{"compound": "CdSn5Te6", "space_group": "P3m1", "method": "r²SCAN+rVV10", "heat of formation [eV/atom]": -0.29}
{"compound": "BiSbO3", "space_group": "Pna21", "method": "DFT (PBEsol)", "ρ [g/cm^3]": 7.34}
{"compound": "LaPd3H4", "space_group": "Pm-3m", "method": "DFT (r2SCAN)", "cell volume per atom [Å³/atom]": 11.2}
{"compound": "Bf-titanium monoboride", "method": "DFT (PBEsol)", "300 K nanowire resistivity for a square cross section 8 nm on a side [μΩ cm]": 13.0}
{"compound": "orthorhombic stannous fluoride", "method": "rev-vdW-DF2", "heat of formation [eV/atom]": -2.36, "experiment": "SnF2 (C2/c): formation enthalpy = -648.5 kJ/mol (298.15 K)"}
{"compound": "ZrNi₄Be₈", "space_group": "No. 139", "method": "DFT (PBE)", "heat of formation [eV/atom]": -0.32}
{"compound": "lead(II) oxide", "space_group": "No. 15", "method": "r²SCAN+rVV10", "calculated Eg (direct) [eV]": 2.45, "experiment": "PbO (P4/nmm): smallest direct gap = 2.84 eV (300 K, optical absorption)"}
{"compound": "Sn₂(BO₃)Cl", "space_group": "No. 150", "method": "DD-r²SCANH with spin-orbit coupling", "offset of the lowest direct gap above the band gap computed with DD-r²SCANH [eV]": 0.14}
{"compound": "Na₇Al₃O₈", "space_group": "No. 2", "method": "r²SCAN+rVV10", "cell volume per atom [Å³/atom]": 12.6, "experiment": "volume = 12.83 Å³/atom (diffraction)"}
{"compound": "GeMoN₂S", "space_group": "No. 156", "method": "DFT (r2SCAN)", "heat of formation [eV/atom]": -0.51}
{"compound": "aluminum tantalate", "space_group": "No. 60", "system": "temperature: 300", "method": "DFT (r2SCAN)", "c-axis lattice thermal conductivity at 300 K from the Boltzmann transport equation with r2SCAN [W/(m K)]": 12.50, "experiment": "AlTaO4 (C2/m): thermal conductivity = 3.9 W/(m K) (polycrystal, 94.5% dense, 298 K, laser flash with DSC heat capacity)"}
{"compound": "IrICl2", "space_group": "Cmcm", "method": "r²SCAN+rVV10", "cell volume per atom [Å³/atom]": 25.1}